Q: What does GAM give for Pt5In2Ga [Pbam]?
A: The calculated bandgap is 0.00 eV.

Task: estimate the vdW-DF-C09 result for the orthorhombic Ba2GaSe (001) surface [Cmcm] (9.0 Å thick film).
Answer: WF 1.49 eV

Task: estimate the DFT-r2SCAN result for the orthorhombic Al6Cu5Rh (010) surface [Cmmm] (12.6 Å thick film).
Answer: mean nearest-neighbour distance 2.529 angstrom, film thickness (nucleus to nucleus) 10.83 angstrom and minimum distance between any two atoms 2.504 angstrom

Task: estimate the PET-OMAD-S (machine-learned potential) result for monoclinic AlGaSr4Te8 [Pm].
Answer: K_0 28 GPa

Task: estimate the r2SCAN+D3(BJ) result for a two-dimensional crystal of hexagonal bismuth tellurochloride [P6_3mc] (1-layer).
Answer: mean nearest-neighbour distance 2.969 angstrom, vertical distance between the top and bottom atoms 3.379 angstrom and a 4.257 angstrom

Task: estimate the DFT-PBEsol result for a Pb substitutional on In (next to 4 P) in monoclinic Al3In3P5Sb [Pm] (substituted fraction x = 1/6).
Answer: ΔE_sub 1.38 eV

When undoped GaN (F-43m) is measured, the band gap is 3.28 eV.
Q: What does DFT-HSE06 give for Cr substituting for Ga in zinc-blende GaN [F-43m] (12.5% Cr)?
A: The calculated widest band gap in the vicinity of the Fermi level is 1.830 eV, the calculated HOMO-LUMO gap is 0.000 eV, the total spin moment per cell is 3 Bohr magnetons and the maximum local spin moment is 2.582 Bohr magnetons.

Q: What does r2SCAN+D3(BJ)-ATM give for the (100) surface of LaAg2Al2 [P4/nmm] (6.6 Å film)?
A: The WF is 3.61 eV.